Calculated properties

We ran PBEsol on InAlAs2 in P-6m2 and found that its crystallographic density D<sub>x</sub> is 4.913 g/cc, its average nearest-neighbor distance is 2.580 angstrom, its lattice constant a is 4.469 angstrom, its length of lattice vector c is 5.700 angstrom and its average distance from the As site to its 5 nearest neighbors is 2.688 angstrom.

When YCdInO<sub>4</sub> in #160 is calculated with LDA, the crystallographic density D<sub>x</sub> is 6.168 g/cc, the average nearest-neighbor distance is 2.163 angstrom, the lattice constant a is 3.573 angstrom, the length of lattice vector c is 27.77 angstrom and the average distance from the Y site to its 5 nearest neighbors is 2.135 angstrom.

We ran PBEsol on HfNbAs<sub>4</sub> in #8 and found that its crystallographic density D<sub>x</sub> is 8.571 g/cc, its average nearest-neighbor distance is 2.626 angstrom, its lattice constant a is 9.491 angstrom, its b lattice parameter is 3.331 angstrom, its length of lattice vector c is 7.996 angstrom and its β (conventional cell) is 118.9 deg.

When Rb2Ba3Sr3 in R3m is calculated with PBE, the crystallographic density D<sub>x</sub> is 2.697 g/cc, the average nearest-neighbor distance is 4.364 angstrom, the lattice constant a is 7.167 angstrom, the length of lattice vector c is 35.12 angstrom and the average distance from the Rb site to its 8 nearest neighbors is 4.389 angstrom.

We ran PBE on LiRh in #187 and found that its crystallographic density D<sub>x</sub> is 6.812 g/cc, its average nearest-neighbor distance is 2.665 angstrom, its lattice constant a is 2.665 angstrom, its length of lattice vector c is 4.354 angstrom and its average distance from the Rh site to its 12 nearest neighbors is 2.665 angstrom. When LiRh (P-6m2) is measured, a = 2.649, c = 4.357 Å (WC type).

When CrMnS2 in Imm2 is calculated with PBE, the crystallographic density D<sub>x</sub> is 4.546 g/cc, the average nearest-neighbor distance is 2.467 angstrom, the lattice constant a is 3.534 angstrom, the b lattice parameter is 11.46 angstrom, the length of lattice vector c is 6.168 angstrom and the average distance from the S site to its 6 nearest neighbors is 2.501 angstrom.

When ScTi3N4 in Pm-3m is calculated with PBE, the crystallographic density D<sub>x</sub> is 5.070 g/cc, the average nearest-neighbor distance is 2.155 angstrom, the lattice constant a is 4.311 angstrom and the average distance from the Ti site to its 6 nearest neighbors is 2.155 angstrom.

When MgAgAs-type ErNiSb is calculated with PBEsol, the crystallographic density D<sub>x</sub> is 9.427 g/cc, the average nearest-neighbor distance is 2.710 angstrom, the lattice constant a is 6.257 angstrom and the average distance from the Er site to its 4 nearest neighbors is 2.710 angstrom. Measurements on it find a = 6.247 Å (half-Heusler, MgAgAs type).

We ran PBE on BaAl<sub>2</sub>SnO<sub>6</sub> in #146 and found that its crystallographic density D<sub>x</sub> is 5.757 g/cc, its average nearest-neighbor distance is 2.002 angstrom, its lattice constant a is 5.378 angstrom, its length of lattice vector c is 14.02 angstrom and its average distance from the Ba site to its 6 nearest neighbors is 2.658 angstrom.

When Al2AsSb in R3m is calculated with PBEsol, the crystallographic density D<sub>x</sub> is 3.996 g/cc and the average nearest-neighbor distance is 2.518 angstrom.

When HfSSe in #164 (P-3m1 atomic arrangement with 12% mixed pairs) is calculated with r2SCAN+D3(BJ), the crystallographic density D<sub>x</sub> is 6.786 g/cc, the average nearest-neighbor distance is 2.588 angstrom, the lattice constant a is 3.683 angstrom and the length of lattice vector c is 24.12 angstrom.

We ran PBE on MoIrSiGe in Pmm2 and found that its crystallographic density D<sub>x</sub> is 11.29 g/cc, its average nearest-neighbor distance is 2.618 angstrom, its lattice constant a is 3.057 angstrom, its b lattice parameter is 4.320 angstrom, its length of lattice vector c is 13.00 angstrom and its average distance from the Ir site to its 14 nearest neighbors is 2.830 angstrom.

We ran PBEsol on BaCa<sub>2</sub>F<sub>6</sub> in #164 (P-3m1 atomic arrangement with 17% mixed pairs) and found that its crystallographic density D<sub>x</sub> is 3.984 g/cc, its average nearest-neighbor distance is 2.364 angstrom, its lattice constant a is 4.036 angstrom and its length of lattice vector c is 19.58 angstrom.

We ran PBEsol on Zr2GeO6 in Immm and found that its crystallographic density D<sub>x</sub> is 6.278 g/cc, its average nearest-neighbor distance is 2.115 angstrom, its lattice constant a is 3.521 angstrom, its b lattice parameter is 4.993 angstrom, its length of lattice vector c is 10.56 angstrom and its average distance from the Ge site to its 8 nearest neighbors is 2.104 angstrom.

We ran r²SCAN on matlockite-type PbFBr (remark: doubtful) and found that its crystallographic density D<sub>x</sub> is 7.546 g/cc, its lattice constant a is 4.181 angstrom, its length of lattice vector c is 7.707 angstrom and its average distance from the Br site to its 13 nearest neighbors is 3.466 angstrom. Measurements on it find a = 4.18, c = 7.59 Å.

We ran PBEsol on La<sub>2</sub>ZnTiO<sub>6</sub> in #123 and found that its crystallographic density D<sub>x</sub> is 6.727 g/cc, its average nearest-neighbor distance is 2.073 angstrom, its lattice constant a is 3.895 angstrom, its length of lattice vector c is 7.926 angstrom and its average distance from the Ti site to its 6 nearest neighbors is 1.932 angstrom.

When B1 LaSb ((001) biaxial strain, ε = -2%) is calculated with PBE, the crystallographic density D<sub>x</sub> is 6.398 g/cc, the average nearest-neighbor distance is 3.207 angstrom, the minimum first-shell distance around Sb is 3.207 angstrom, the largest Sb–ligand distance in the first coordination shell is 3.288 angstrom and the strain along the (001) plane normal is 0.475 %.

We ran PBEsol on AlPN<sub>2</sub> in #160 and found that its crystallographic density D<sub>x</sub> is 3.461 g/cc, its average nearest-neighbor distance is 1.824 angstrom, its lattice constant a is 3.269 angstrom, its length of lattice vector c is 13.38 angstrom and its mean first-shell distance at the P site is 1.741 angstrom.

When double perovskite MgBa<sub>2</sub>TeO<sub>6</sub> is calculated with PBE, the crystallographic density D<sub>x</sub> is 6.272 g/cc, the average nearest-neighbor distance is 2.169 angstrom, the lattice constant a is 8.210 angstrom and the average distance from the Ba site to its 12 nearest neighbors is 2.904 angstrom.

When W₃ReS₇Te in P3m1, #156 is calculated with rVV10, the crystallographic density D<sub>x</sub> is 7.811 g/cc, the average nearest-neighbor distance is 2.467 angstrom, the lattice constant a is 3.228 angstrom, the length of lattice vector c is 25.67 angstrom and the average distance from the W site to its 6 nearest neighbors is 2.444 angstrom.

We ran PBE on RuFe in #166 (remark: not the ground state) and found that its crystallographic density D<sub>x</sub> is 10.20 g/cc, its average nearest-neighbor distance is 2.609 angstrom, its lattice constant a is 2.639 angstrom, its length of lattice vector c is 12.70 angstrom and its closest interatomic contact involving ruthenium is 2.609 angstrom.

When ordered In<sub>0.4</sub>Ga<sub>0.6</sub>As in #160 is calculated with r²SCAN, the crystallographic density D<sub>x</sub> is 5.395 g/cc, the average nearest-neighbor distance is 2.499 angstrom, the lattice constant a is 4.132 angstrom, the length of lattice vector c is 50.80 angstrom and the average distance from the As site to its 4 nearest neighbors is 2.535 angstrom.

When VCo<sub>4</sub>Si<sub>10</sub> in #139 is calculated with PBE, the crystallographic density D<sub>x</sub> is 4.695 g/cc, the average nearest-neighbor distance is 2.330 angstrom, the lattice constant a is 3.690 angstrom, the length of lattice vector c is 29.48 angstrom and the average distance from the V site to its 8 nearest neighbors is 2.574 angstrom.

When Sr<sub>2</sub>SnTiO<sub>6</sub> in #25 is calculated with r²SCAN, the crystallographic density D<sub>x</sub> is 5.692 g/cc, the average nearest-neighbor distance is 2.107 angstrom, the lattice constant a is 3.997 angstrom, the b lattice parameter is 7.957 angstrom, the length of lattice vector c is 4.016 angstrom and the average distance from the Sr site to its 12 nearest neighbors is 2.827 angstrom.

We ran PBE on NaCrO<sub>2</sub> in #12 and found that its crystallographic density D<sub>x</sub> is 4.274 g/cc, its average nearest-neighbor distance is 2.110 angstrom, its lattice constant a is 5.130 angstrom, its b lattice parameter is 3.016 angstrom, its length of lattice vector c is 5.650 angstrom and its β (conventional cell) is 108.0 deg.

We ran PBE on Sr2TiHfO6 in Amm2 and found that its crystallographic density D<sub>x</sub> is 6.169 g/cc, its average nearest-neighbor distance is 2.078 angstrom, its lattice constant a is 7.987 angstrom, its b lattice parameter is 5.760 angstrom, its length of lattice vector c is 5.822 angstrom and its average distance from the Hf site to its 6 nearest neighbors is 2.061 angstrom.

We ran PBEsol on Zr<sub>2</sub>PtAg in #123 and found that its crystallographic density D<sub>x</sub> is 10.70 g/cc, its average nearest-neighbor distance is 2.881 angstrom, its lattice constant a is 3.341 angstrom, its length of lattice vector c is 6.747 angstrom and its average distance from the Ag site to its 8 nearest neighbors is 2.949 angstrom.

We ran LDA on Ca<sub>2</sub>ZrSnO<sub>6</sub> in #123 and found that its crystallographic density D<sub>x</sub> is 4.903 g/cc, its average nearest-neighbor distance is 2.173 angstrom, its lattice constant a is 5.684 angstrom, its length of lattice vector c is 4.048 angstrom and its average distance from the Ca site to its 12 nearest neighbors is 2.849 angstrom.

We ran PBEsol on YReSi in #129 and found that its crystallographic density D<sub>x</sub> is 9.053 g/cc, its average nearest-neighbor distance is 2.653 angstrom, its lattice constant a is 3.908 angstrom, its length of lattice vector c is 7.283 angstrom and its average distance from the Re site to its 4 nearest neighbors is 2.523 angstrom.

When VMoSe2Te2 in P3m1 is calculated with rev-vdW-DF2, the crystallographic density D<sub>x</sub> is 6.851 g/cc, the average nearest-neighbor distance is 2.585 angstrom, the lattice constant a is 3.435 angstrom, the length of lattice vector c is 13.28 angstrom and the average distance from the V site to its 6 nearest neighbors is 2.595 angstrom.

We ran rev-vdW-DF2 on SnSeTe in #156 and found that its crystallographic density D<sub>x</sub> is 6.452 g/cc, its average nearest-neighbor distance is 2.926 angstrom, its lattice constant a is 4.183 angstrom, its length of lattice vector c is 5.526 angstrom and its average distance from the Sn site to its 6 nearest neighbors is 2.946 angstrom.

When NaLaIrO<sub>4</sub> in #107 is calculated with PBE, the crystallographic density D<sub>x</sub> is 7.336 g/cc, the average nearest-neighbor distance is 2.082 angstrom, the lattice constant a is 3.907 angstrom, the length of lattice vector c is 12.40 angstrom and the average distance from the Na site to its 9 nearest neighbors is 2.734 angstrom.